Computed values

With PET-OMat-S+D3(BJ) (machine-learned potential), we obtain for the (010) surface of Sm2OS2 (P21/c) (3.5 Å film) a surface energy of 0.8 J/m2.
Calculations on Ti3Co3RuAl (C2221, no. 20) with r²SCAN yield a formation energy of -0.6 eV/atom.
With HSE, we obtain for Ca2La2Pd2CuAg (Cm, no. 8) a bulk modulus of 49 GPa.
Calculations on the (100) facet of La4CoBi2 (I4/mmm, no. 139) (slab thickness = 7.4 Å) with GGA-PBEsol yield a work function of 3.1 eV.
With GGA-PBEsol, we obtain for the (11-20) facet of HgZn3STe3 (P3m1, no. 156) (slab thickness = 10.6 Å) an electron affinity of 3.9 eV.
Calculations on the (001) facet of CoPtSi2 (P21, no. 4) (slab thickness = 14.1 Å) with r²SCAN yield a work function of 5.0 eV.
Calculations on Y6SiSe3S2 (C2/m) with r²SCAN yield a lattice constant a of 6.953 Å, a lattice constant b of 12.04 Å, a lattice constant c of 7.066 Å, a density of 5.125 g/cm³, a mean distance to the nearest neighbour of 2.806 Å and a β of the conventional cell of 109.1 °.
Calculations on F substituting for O in Ca4IrO6 (R-3c, no. 167) (substituted fraction x = 1/24) with DFT-LDA yield a net spin moment of the cell of 2.998 μB and a largest spin moment on one atom of 0.495 μB.
With DFT-LDA, we obtain for the (010) facet of Si5CGe4 (Cm, no. 8) (slab thickness = 7.5 Å) an electron affinity of 4.5 eV.
Experiment gives Sn (I4/mmm) a volume of 29.51 Å³/atom (diffraction). Calculations on bct Sn (I4/mmm, no. 139) with SevenNet-l3i5 (machine-learned potential) yield a volume of 28 Å³/atom.
Calculations on Zr substituting for Hf in Hf2Mo3Si (P63/mmc) (8.33% Zr) with GGA-PBEsol yield a density of states within about 0.4 eV of the Fermi level of 0.694 states/eV per atom.
Calculations on Ca3Ni7B2 (C2/m, no. 12) with GGA-PBEsol yield a density of states within about 0.4 eV of the Fermi level of 0.409 states/eV per atom.